Task: estimate the DFT-LDA result for hexagonal Al<sub>6</sub>CuCo in P-6m2, hexagonal.
Answer: mean density of states in a window of roughly ±0.2 eV centred on E<sub>F</sub> 0.384 states/eV per atom

Task: estimate the r2SCAN+D3(BJ) result for trigonal ordered WS<sub>0.75</sub>Se<sub>1.25</sub> in P3m1, trigonal.
Answer: lattice constant a 3.248 Å, c-axis lattice parameter 25.66 Å, theoretical density 8.687 g/cm3, average nearest-neighbor distance 2.479 Å, minimum first-shell distance around S 2.415 Å and d<sub>max</sub> from S to its first coordination shell 2.423 Å

Task: estimate the TPSS result for MgAl2CGe in P3m1 (at 3 GPa).
Answer: mean density of states in a window of roughly ±0.2 eV centred on E<sub>F</sub> 0.190 states/eV per atom

Task: estimate the GGA-PBEsol result for Cs2SeBr6 in Fm-3m (remark: without LO-TO splitting).
Answer: ω<sub>max</sub>(Γ) 218 cm⁻¹

Task: estimate the GGA-PBEsol result for antifluorite Li2S in Fm-3m (remark: without LO-TO splitting).
Answer: ω<sub>max</sub>(Γ) 388 cm⁻¹
Experimentally, it has a highest zone-centre phonon of 373 cm⁻¹ (powder, Raman spectroscopy).

Q: What does GGA-PBE give for hexagonal Mn<sub>2</sub>In<sub>2</sub>N<sub>3</sub>Cl<sub>3</sub> in P-6m2, hexagonal (at the lattice parameters of Y<sub>2</sub>Mn<sub>2</sub>N<sub>3</sub>Cl<sub>3</sub>)?
A: The total magnetic moment per atom is 0.70 μ_B/atom.

Task: estimate the rSCAN result for Pt.
Answer: atomic volume 15.3 Å3/atom
Experiment gives Pt (Fm-3m) a volume of 15.08 Å³/atom (diffraction).

Q: What does r²SCAN give for orthorhombic WTi in Cmmm, orthorhombic?
A: The mean density of states in a window of roughly ±0.2 eV centred on E<sub>F</sub> is 1.316 states/eV per atom and the average Fermi velocity is 4.075 10⁵ m/s.

Task: estimate the PW91 result for trigonal ordered Hg<sub>0.5</sub>Zn<sub>0.5</sub>S in P3m1, trigonal (under uniaxial strain of +1.6% in the [0001] direction, other dimensions fixed) (remark: without LO-TO splitting).
Answer: ω<sub>max</sub>(Γ) 322 cm⁻¹

Task: estimate the GFN1-xTB (tight binding) result for monoclinic ordered GaP<sub>0.4</sub>As<sub>0.4</sub>Sb<sub>0.2</sub> in Cm, monoclinic.
Answer: atomic volume 24.2 Å3/atom

Task: estimate the SCAN result for orthorhombic Sn<sub>8</sub>PdPt in C222, orthorhombic (remark: doubtful: it includes the strain energy of another functional's geometry).
Answer: ΔH<sub>f</sub> -0.25 eV/atom

Task: estimate the GGA-PBE result for rock salt NbC (remark: without LO-TO splitting).
Answer: ω<sub>max</sub>(Γ) 517 cm⁻¹
When it is measured, the zone-centre TO phonon is 17 THz (zone-centre optical mode, TO and LO not distinguished).